DFT results

Task: estimate the GGA-PBE result for Zn2MgO3 [P-3m1, no. 164] (at 3 GPa).
Answer: lattice constant a 3.031 Å, lattice constant c 7.402 Å, density 5.724 g/cm³, mean distance to the nearest neighbour 2.132 Å, shortest distance from Mg to its first shell of neighbours 2.112 Å and longest distance from Mg to its first shell of neighbours 2.112 Å

Q: What does rigid-ion Morse (force field) give for B4 magnesia (-1% (10-10) biaxial strain)?
A: The volume is 12.0 Å³ per atom.
In the lab, unstrained MgO (Fm-3m) shows a volume of 9.28 Å³/atom (77 K, diffraction).

Q: What does r²SCAN give for Ga2AlAs2Sb [P3m1] (remark: doubtful: the gap is so narrow that the bands may be inverted)?
A: The mean electron mass is 0.06 electron masses.

Q: What does PET-MAD-S 1.6 (machine-learned potential) give for hexagonal yttrium monoaluminate [P63/mmc, no. 194]?
A: The volume is 11.8 Å³ per atom.
In experiments on YAlO3 (P63/mmc), the volume is 12.34 Å³/atom (diffraction).

Q: What does GGA-PBE give for AgNaO [P-42m, no. 111]?
A: The density is 4.132 g/cm³, the mean distance to the nearest neighbour is 2.108 Å, the lattice constant a is 4.955 Å, the lattice constant c is 9.616 Å and the mean distance from the Na site to its 2 nearest neighbours is 2.181 Å.

Task: estimate the r²SCAN+rVV10 result for VTaN [P4/nmm, no. 129].
Answer: density of states within about 0.2 eV of the Fermi level 0.455 states/eV per atom

Q: What does GGA-PBE give for Ti2ScNaO6 [I-42m, no. 121]?
A: The energy of formation is -2.91 eV per atom.

Task: estimate the r²SCAN+D3(BJ) result for AlAuO2 [P4/mmm, no. 123].
Answer: energy of formation -1.22 eV per atom

Task: estimate the AM05 result for carbon [Fd-3m, no. 227].
Answer: volume 5.6 Å³ per atom
In experiments on it, the volume is 5.67 Å³/atom (313 K, diffraction).

Q: What does HSE06@PBE give for LuGaO3 [P63/mmc]?
A: The calculated smallest direct gap is 4.741 eV.

Task: estimate the GGA-PBEsol result for CuZr [R-3m].
Answer: density of states within about 0.2 eV of the Fermi level 1.042 states/eV per atom, mean Fermi velocity 3.989 10⁵ m/s and energy relative to the Cm structure 325.5 meV/atom

Q: What does GGA-PBEsol give for Nb2TaCr3C6 [P-6, no. 174]?
A: The density of states within about 0.4 eV of the Fermi level is 0.434 states/eV per atom.